Calculated properties

## Eu3AsN (Pm-3m)
r2SCAN results
maximum on-site magnetic moment: 6.64 Bohr magnetons
magnetization: 2.06 T
spin polarization ratio at the Fermi energy (absolute value): 97 %
energy change from FM to the most stable non-FM ordering: 54 meV per magnetic atom

## Pm4S3 (R-3m)
r²SCAN+rVV10 results
remark: 4f moments left out; the magnetic order is undecided
maximum on-site magnetic moment: 0.16 Bohr magnetons
magnetization: 0.07 T
spin polarization ratio at the Fermi energy (absolute value): 27 %
energy change from FM to the most stable non-FM ordering: -1 meV per magnetic atom

## Cu2Mn3O8 (C2/m)
r2SCAN results
maximum on-site magnetic moment: 3.14 Bohr magnetons
magnetization: 0.57 T
spin polarization ratio at the Fermi energy (absolute value): 100 %
energy change from FM to the most stable non-FM ordering: -46.2 meV per magnetic atom

## CeZnSi (P6_3/mmc)
PBE results
maximum on-site magnetic moment: 0.66 Bohr magnetons
magnetization: 0.00 T
spin polarization ratio at the Fermi energy (absolute value): 0.0 %
energy change from FM to the most stable non-FM ordering: -8 meV per magnetic atom

## FeNiGe (Cmcm)
r2SCAN results
maximum on-site magnetic moment: 2.79 Bohr magnetons
magnetization: 0.00 T
spin polarization ratio at the Fermi energy (absolute value): 0.0 %
energy change from FM to the most stable non-FM ordering: -50 meV per magnetic atom

## Fe3AsH (R-3m)
r2SCAN results
maximum on-site magnetic moment: 2.61 Bohr magnetons
magnetization: 0.06 T
spin polarization ratio at the Fermi energy (absolute value): 2 %
energy change from FM to the most stable non-FM ordering: -4 meV per magnetic atom

## Fe3Al2B2 (Cmmm)
r2SCAN results
remark: the magnetic order is undecided
maximum on-site magnetic moment: 1.78 Bohr magnetons
magnetization: 0.00 T
spin polarization ratio at the Fermi energy (absolute value): 0.0 %
energy change from FM to the most stable non-FM ordering: -1 meV per magnetic atom

## Pb2Cu5O8 (Imm2)
r2SCAN results
maximum on-site magnetic moment: 0.58 Bohr magnetons
magnetization: 0.06 T

## Na2CoF6 (P-31m)
r²SCAN+U results
maximum on-site magnetic moment: 0.89 Bohr magnetons
magnetization: 0.00 T
energy change from FM to the most stable non-FM ordering: -2 meV per magnetic atom

## BaCr2H6 (Cmmm)
r2SCAN results
maximum on-site magnetic moment: 2.53 Bohr magnetons
magnetization: 0.00 T
energy change from FM to the most stable non-FM ordering: -167 meV per magnetic atom

## NaFeO2 (P6_3/mmc)
r²SCAN+rVV10 results
maximum on-site magnetic moment: 3.90 Bohr magnetons
magnetization: 0.00 T
energy change from FM to the most stable non-FM ordering: -15 meV per magnetic atom
expt.: NaFeO2 (R-3m): saturation moment per atom = 1.25 μB (in a saturating field, pulsed-field magnetization to 25 T); NaFeO2 (β, Pna21): ordered moment = 4.2 μB (for Fe, 290 K)

## Mn3In (I4/mmm)
r2SCAN results
maximum on-site magnetic moment: 4.07 Bohr magnetons
magnetization: 0.63 T
spin polarization ratio at the Fermi energy (absolute value): 1 %
energy change from FM to the most stable non-FM ordering: -97 meV per magnetic atom
expt.: Mn3In (gamma-brass (D8_2) type, I-43m): saturation moment per atom = 0.038 μB (77 K)

## L12 MnPt3 (Pm-3m)
r2SCAN results
maximum on-site magnetic moment: 4.06 Bohr magnetons
magnetization: 0.89 T
spin polarization ratio at the Fermi energy (absolute value): 22 %
energy change from FM to the most stable non-FM ordering: 29 meV per magnetic atom
expt.: ordered moment = 3.64 μB (Cu3Au type, for Mn, ordered state), saturation magnetisation = 0.5 T (AuCu3 type, 293 K)

## AgNiCoF6 (Cccm)
r²SCAN+U results
maximum on-site magnetic moment: 3.09 Bohr magnetons
magnetization: 0.00 T
energy change from FM to the most stable non-FM ordering: -142.1 meV per magnetic atom

## Sr3AgFe2O8 (Pmm2)
r2SCAN results
maximum on-site magnetic moment: 3.23 Bohr magnetons
magnetization: 0.00 T
spin polarization ratio at the Fermi energy (absolute value): 0.0 %
energy change from FM to the most stable non-FM ordering: -22 meV per magnetic atom

## NaCr(SO4)2 (C2/m)
r²SCAN+U results
maximum on-site magnetic moment: 2.43 Bohr magnetons
magnetization: 0.00 T
energy change from FM to the most stable non-FM ordering: -3 meV per magnetic atom

## CeMgAg (P-62m)
PBE results
maximum on-site magnetic moment: 0.90 Bohr magnetons
magnetization: 0.00 T
spin polarization ratio at the Fermi energy (absolute value): 0.0 %
energy change from FM to the most stable non-FM ordering: -9 meV per magnetic atom

## Cu2FeSiSe4 (I-42m)
r2SCAN results
maximum on-site magnetic moment: 3.28 Bohr magnetons
magnetization: 0.00 T
energy change from FM to the most stable non-FM ordering: -15 meV per magnetic atom

## Mn2Fe2Pt4B (P4/mmm)
r2SCAN results
maximum on-site magnetic moment: 3.92 Bohr magnetons
magnetization: 0.00 T
spin polarization ratio at the Fermi energy (absolute value): 0.0 %
energy change from FM to the most stable non-FM ordering: -61 meV per magnetic atom

## AlWF6 (P-1)
r²SCAN+U results
maximum on-site magnetic moment: 1.34 Bohr magnetons
magnetization: 0.00 T

## CeZn6Al3 (P6/mmm)
r2SCAN results
maximum on-site magnetic moment: 0.93 Bohr magnetons
magnetization: 0.00 T
spin polarization ratio at the Fermi energy (absolute value): 0.0 %
energy change from FM to the most stable non-FM ordering: -23 meV per magnetic atom

## GdNiRhSi2 (I-4m2)
r²SCAN+rVV10 results
maximum on-site magnetic moment: 7.11 Bohr magnetons
magnetization: 1.18 T
spin polarization ratio at the Fermi energy (absolute value): 15 %
energy change from FM to the most stable non-FM ordering: 8 meV per magnetic atom

## TlCoMn3O8 (R-3m)
r²SCAN+rVV10 results
maximum on-site magnetic moment: 2.55 Bohr magnetons
magnetization: 0.38 T
energy change from FM to the most stable non-FM ordering: -1 meV per magnetic atom

## CrWO4 (Cmmm)
r²SCAN+U results
maximum on-site magnetic moment: 2.44 Bohr magnetons
magnetization: 0.00 T

## CoICl (P3m1)
r²SCAN+U+rVV10 results
maximum on-site magnetic moment: 2.63 Bohr magnetons
magnetization: 0.00 T
energy change from FM to the most stable non-FM ordering: -2 meV per magnetic atom

## Mn2Pt2Al (I4/mmm)
r2SCAN results
maximum on-site magnetic moment: 3.89 Bohr magnetons
magnetization: 0.00 T
spin polarization ratio at the Fermi energy (absolute value): 0.0 %
energy change from FM to the most stable non-FM ordering: -329 meV per magnetic atom

## Sr2Eu2Sb2O (I4/mmm)
r²SCAN+rVV10 results
remark: the magnetic order is undecided
maximum on-site magnetic moment: 6.64 Bohr magnetons
magnetization: 0.80 T
spin polarization ratio at the Fermi energy (absolute value): 95 %
energy change from FM to the most stable non-FM ordering: 0.0 meV per magnetic atom

## NiMn2O5 (P-1)
PBE results
maximum on-site magnetic moment: 2.31 Bohr magnetons
magnetization: 0.15 T
spin polarization ratio at the Fermi energy (absolute value): 25 %
energy change from FM to the most stable non-FM ordering: -110.5 meV per magnetic atom

## KBa2CoO4 (C2/c)
r²SCAN+U results
maximum on-site magnetic moment: 2.65 Bohr magnetons
magnetization: 0.31 T
energy change from FM to the most stable non-FM ordering: 1 meV per magnetic atom

## RbFe2F6 (Imma)
r2SCAN results
maximum on-site magnetic moment: 3.76 Bohr magnetons
magnetization: 0.00 T
spin polarization ratio at the Fermi energy (absolute value): 0.0 %
energy change from FM to the most stable non-FM ordering: -44 meV per magnetic atom

## Ca5PdSn2 (Fmmm)
r2SCAN results
maximum on-site magnetic moment: 0.04 Bohr magnetons
magnetization: 0.03 T
spin polarization ratio at the Fermi energy (absolute value): 31 %
energy change from FM to the most stable non-FM ordering: 4 meV per magnetic atom

## Na4VO4 (P-1)
r2SCAN results
maximum on-site magnetic moment: 0.68 Bohr magnetons
magnetization: 0.00 T
energy change from FM to the most stable non-FM ordering: -2 meV per magnetic atom